Computed values

| Formula | Space group | expt. | Functional | Remark | Result |
|---|---|---|---|---|---|
| brownmillerite-type Al2Ca2O5 | - | - | GW (G0W0@r2SCAN) | - | calculated band gap 6.4 eV |
| GaNb2V3 | R-3m, rhombohedral | - | r²SCAN | - | formation energy per atom -0.2 eV per atom |
| CCaI3NS | P-1, triclinic | - | r2SCAN+rVV10 | - | formation energy per atom -0.6 eV per atom |
| Ba3TiGe2O9 | C2/c | - | HSE | - | calculated band gap 5.6 eV |
| Be2W | Fd-3m, cubic | - | GGA-PBEsol | - | smallest principal value of the phonon-limited resistivity tensor at 300 K 11.77 μΩ·cm; resistivity anisotropy ρ_max/ρ_min 1.00; electron-phonon resistivity at 77 K in the Ziman approximation 1.12 μΩ·cm; phonon-limited TCR at 300 K 0.44 % per K; Drude relaxation time at 300 K 39.7 fs; PBEsol plasma energy 3.24 eV |
| MgNaPb | P-62m, hexagonal | - | GGA-PBE | - | magnetic moment 0.0 μ_B/atom |
| PO2 | Cc | - | HSE | without LO-TO splitting | highest optical phonon frequency at Γ 1328 cm-1 |
| Bi3CsIn4 | P4/mmm, tetragonal | - | r2SCAN+rVV10 | - | formation energy per atom -0.1 eV per atom |
| Mo2CH | P4/mmm, tetragonal | - | r²SCAN | - | formation energy per atom 0.0 eV per atom |
| CuLaSe2 | P2_1/c, monoclinic | - | r2SCAN+rVV10 | - | calculated band gap 1.2 eV |
| Ba3MoO3N2 | Fmm2 | - | r2SCAN+rVV10 | - | density 5.95 g/cm^3; energy above the lowest-energy combination of other phases -60 meV per atom; atomisation energy per atom 5.61 eV per atom |
| α-O8P2Sr3 | R-3m, rhombohedral | formation enthalpy -3.287 eV/atom (298 K) | r²SCAN | - | formation energy per atom -3.2 eV per atom |
| ordered K0.5Na0.5NbO3 | R3m, rhombohedral | K0.5Na0.5NbO3 (alloy, Amm2): electronic permittivity 4.8 (99% dense, 295 K, oscillator fit to infrared reflectivity and THz spectra) | r²SCAN | - | electronic dielectric constant 4.82; wavenumber of the softest optical phonon -40 cm-1; wavenumber of the highest vibrational mode at the Brillouin zone center with TO–LO splitting 924 cm-1 |
| CsRb2 | P-3m1 | - | r²SCAN | - | volume per atom 103 Å^3/atom |
| K2PdTe | Cmcm, orthorhombic | - | HSE | - | calculated lowest direct bandgap 1.50 eV |
| Ga2Li3Zn | I4_1/amd, tetragonal | - | r²SCAN | - | volume per atom 14 Å^3/atom |
| NScTi | R-3m, rhombohedral | - | r²SCAN | the magnetic order is undecided | magnetic moment 0.1 μ_B/atom |
| ClHg2P3 | C2/c, monoclinic | - | r2SCAN+rVV10 | - | density 6.70 g/cm^3; energy above the lowest-energy combination of other phases -44 meV per atom; atomisation energy per atom 2.55 eV per atom |
| Cs2OsO4F2 | Cmc21 | - | r²SCAN | - | volume per atom 20 Å^3/atom |
| F5KORb2Zr | I4mm, tetragonal | - | r²SCAN | - | density 3.57 g/cm^3; energy above the lowest-energy combination of other phases 31 meV per atom; atomisation energy per atom 4.88 eV per atom |
| Sn2SrZn2 | I4/mmm, tetragonal | - | GGA-PBEsol | - | density 6.41 g/cm^3; DOS at the Fermi level 0.23 per eV per atom |
| TlF | P4/nmm | volume 21.91 Å³/atom (diffraction) | r2SCAN+rVV10 | - | volume per atom 20 Å^3/atom |
| Al6C5Mg3Pb2 | P-3m1, trigonal | - | r2SCAN+rVV10 | - | current spin polarisation (positive for majority spin) 0.0 %; root mean square Fermi velocity 13.05 10⁵ m/s; smallest principal value of the plasma frequency tensor 0.55 eV; bulk resistivity times mean free path, ρ_0λ 26.9 10⁻¹⁶ Ω m²; best-axis ρλ product 18.1 10⁻¹⁶ Ω m²; max. eigenvalue of the ω_p tensor 6.20 eV |
| F3LiSn | R3m, rhombohedral | - | rev-vdW-DF2 | - | volume per atom 13 Å^3/atom |
| 1T'-TaTe2 | C2/m | - | r2SCAN+rVV10 | - | formation energy per atom -0.4 eV per atom |
| BiNa2Sb | Fm-3m, cubic | - | r²SCAN | - | root mean square Fermi velocity 13.47 10⁵ m/s |
| Pd2SbTe | P-6m2, hexagonal | - | r²SCAN | - | density 9.03 g/cm^3; energy above the lowest-energy combination of other phases 7 meV per atom; atomisation energy per atom 3.65 eV per atom; DOS at the Fermi level 0.49 per eV per atom |
| Bi2O4Pb2S | C2/m, monoclinic | - | GGA-PBE | - | density 8.28 g/cm^3; energy above the lowest-energy combination of other phases 26 meV per atom; atomisation energy per atom 3.95 eV per atom |
| LaThBeSi3 | C2221 | - | r2SCAN+rVV10 | - | magnetic moment 0.0 μ_B/atom |
| GaNaO4Zn2 | Pmn2_1, orthorhombic | - | r²SCAN | - | magnetic moment 0.0 μ_B/atom |
| Cs2SnTe4Zr | Ama2, orthorhombic | - | r2SCAN+rVV10 | - | formation energy per atom -0.9 eV per atom |
| As2LaRu2 | I4/mmm, tetragonal | - | r2SCAN+rVV10 | - | volume per atom 19 Å^3/atom |